First-principles data

Na1 Y1 Zn17 (R3m, #160) was studied in r2SCAN, where its volume equals 15.5 Å³ per atom.
Ga3 Ir1 N20 O56 (P1, #1) was studied in r²SCAN+rVV10, where its energy of formation equals -0.40 eV per atom.
A neutral Ni vacancy in As2 Ba1 Ni2 O8 (R-3, #148) was studied in r²SCAN+U, where its change of the net moment by a vacancy equals 2 μB.
Ir7TcN16 (P1) was studied in r2SCAN, where its net moment equals 0.00 μB per atom.
orthorhombic magnesium tin nitride was studied in HSE06, where its calculated band gap equals 2.27 eV. Measurements on MgSnN2 (alloy, Fm-3m) find a band gap of 2.3 eV.
Substitutional vanadium on the Sc site in bixbyite scandia was studied in the study of a defect in HSE06 (with r²SCAN's lattice and size correction), where its defect's donor level by HSE06, below the conduction-band bottom equals 3.21 eV, its defect's acceptor level by HSE06, above the valence-band top equals 4.47 eV and its defect's deepest level by HSE06, from the nearer band edge equals 2.50 eV.
Within r2SCAN, Fe2 Se4 V1 (C2/m, #12) is found to have a largest atomic moment of 3.22 μB, a magnetisation of 0.00 T, a size of the spin polarisation at Fermi level of 0.00 % and a lead of parallel spins over the best other order of -56 meV per magnetic atom.
Within r2SCAN, the (110) surface of Ga1 Na1 Te2 (I4/mcm, #140) is found to have an ionization potential of 4.03 eV.
Within RPBE, the (110) surface of ZnSnSb2 (I-42d) (remark: relaxed again to a volume 9% larger than its try's) is found to have an adsorption energy of H by RPBE of 0.15 eV.
copper(I) tetracyanoborate (CuBC4N4) (P-43m, #215) was studied in r²SCAN+rVV10, where its density equals 1.91 g/cm³, its energy above competing phases equals 516 meV/atom and its cohesive energy equals 5.82 eV/atom. Experiment gives it a density of 1.849 g/cm³ (from X-ray cell).
Within the study of adsorption in HSE06+D4 (starting from r²SCAN's structures), the (100) surface of spinel ZnFe2O4 (Fd-3m) is found to have an adsorption energy of OH by HSE06+D4 of 0.96 eV.
Sn4 Y5 (Pnma, #62) was studied in r2SCAN, where its calculated band gap equals 0.00 eV.
Within r2SCAN, the (010) surface of inverse spinel MgGa2O4 (Imma) is found to have a surface energy of 1.85 J/m².
zircon-type LuCrO4 was studied in HSE06, where its calculated band gap equals 2.17 eV.
The (11-21) surface of Y3Pd2Au3 (P-62m) was studied in r2SCAN, where its surface energy equals 1.06 J/m².
Ba3SiO5 (I4/mcm) was studied in r²SCAN0, where its net moment equals 0.00 μB per atom.